| compound | symmetry | case | lab value | method | volume [Å³/atom] |
|---|---|---|---|---|---|
| rhombohedral Si₂C₃ | R3m, No. 160 | at 3 gigapascals | - | rev-vdW-DF2 | 9.6 |
| monoclinic CoFe₆ | C2/m, No. 12 | - | - | PET-OMat-S (machine-learned potential) | 11.5 |
| orthorhombic SnSi₃Ge₄ | Amm2, No. 38 | +1.2% (010) biaxial strain | - | PBE | 24.3 |
| monoclinic gallia | - | - | volume 10.44 Å³/atom (273 K, diffraction) | GFN1-xTB (tight binding) | 11.2 |
| trigonal ZnCdS₂ | P3m1, No. 156 | +2.4% (0001) biaxial strain | - | PET-OMat-S+D3(BJ) (machine-learned potential) | 22.9 |
| orthorhombic hafnium orthosilicate | Cmmm, No. 65 | - | HfSiO4 (I41/amd): volume 10.73 Å³/atom (diffraction) | PET-OMAD-S (machine-learned potential) | 10.1 |
| orthorhombic ReNbS₂Te₂ | Pmn2₁, No. 31 | +2.4% (001) biaxial strain | - | LDA | 21.3 |
| orthorhombic silicon dioxide | Ama2, No. 40 | -2% (100) biaxial strain | unstrained SiO2 (P3221): volume 12.57 Å³/atom (diffraction) | PBEsol | 14.9 |
| orthorhombic manganese disulphide | Pnnm, No. 58 | +3% (001) biaxial strain | unstrained MnS2 (Pa-3): volume 18.76 Å³/atom (diffraction) | PBE | 14.9 |
| cubic Fe₄P | P-43m, No. 215 | - | - | PET-OMat-S (machine-learned potential) | 13.7 |
| monoclinic Fe₄Ni₃ | C2/m, No. 12 | - | - | r²SCAN | 11.6 |
| hexagonal TiCo₆SiGe₅ | P6mm, No. 183 | at 15 gigapascals | - | PBEsol | 11.6 |